Na2Zn2Se3 (space group C2/c) was studied in HSE06, where its calculated min. direct gap equals 2.61 eV and its calculated E_g^SOC equals 2.53 eV. Within HSE06, SrAg2GeS4 (space group I222) is found to have a calculated bandgap of 1.41 eV. Experimentally, SrAg2GeS4 (tetragonal Ag2BaGeS4 type, I-42m) has a band gap of 1.73 eV (powder, diffuse reflectance).